Simulation summary

r²SCAN run on Sc3Al5O12 (Ia-3d), interstitial H finished: volume that one added H atom takes up = 5.2 Å³, change of the cell's net moment with one H atom added = 0.44 μB
r²SCAN run on CoNi5Cu5ZnH6 (Pmmm) finished: calculated band gap = 0.0 eV
the study of adsorption in HSE06 (starting from r2SCAN+rVV10's structures) run on BaHfS3 (Pnma), (100) surface, slab: large finished: adsorption energy of CO by HSE06 = -0.55 eV
HSEsol run on Sr3V2O8 (R-3m) finished: calculated least direct gap = 5.61 eV, calculated band gap with spin-orbit coupling = 5.41 eV, density = 4.62 g/cm³, energy above competing phases = -79 meV/atom [expt.: band gap = 3.75 eV (powder, UV-vis diffuse reflectance), optical gap = 3.75 eV (powder, diffuse reflectance edge)]
r²SCAN run on Li2La6Y2Si6O24(O2) (P-1) finished: shear modulus = 41 GPa, Young's modulus = 107 GPa
r²SCAN run on orthorhombic SrHfO3 (Pnma), (001) facet finished: surface energy = 1.4 J/m²
r²SCAN run on LiAgB2S4 (I-4), (102) facet finished: surface energy = 0.4 J/m²
r²SCAN run on In3SbO6 (R-3) finished: calculated band gap = 2.7 eV
r²SCAN run on Ca2GeO4 (Pnma) finished: density = 3.56 g/cm³, energy above competing phases = -34 meV/atom, cohesive energy = 5.55 eV/atom [expt.: density = 3.53 g/cm³ (γ, olivine type)]
r²SCAN run on ThPt12 (I4/mmm), (100) facet finished: surface energy = 1.6 J/m²
r2SCAN+rVV10 run on AgBe2Au3O8 (P21/m) finished: volume = 12 Å³ per atom
r²SCAN run on InGaW6Te6 (P-6) finished: flatness of the equilibrium shape = 1, elongation of the equilibrium shape = 11, formation energy of a 5 nm particle = -0.018 eV per atom